First-principles data

Calculations on Cu1 H1 (P6₃mc) (r2SCAN-optimized structure) with RPA yield a bulk modulus of 121 GPa. Experimentally, Cu1 H1 (P63mc) has a bulk modulus of 72.5 GPa (298 K, DAC XRD compression).
With SCAN, we obtain for Bi1 I1 Te1 (P3m1) an energy of formation of -0.30 eV/atom. In the lab, Bi1 I1 Te1 (P3m1) shows a formation enthalpy of -82.58 kJ/mol (298 K, EMF data of Aliev and Babanly 2008).
Calculations on TiNiSb (F-43m) with vdW-DF-cx yield a spin moment of Ti of 0.00 μB.
With PBEsol, we obtain for siderite (FeCO3) (R-3c) a lattice constant a of 4.658 Å and a lattice constant c of 15.009 Å. When it is measured, a = 4.689, c = 15.373 Å (diffraction).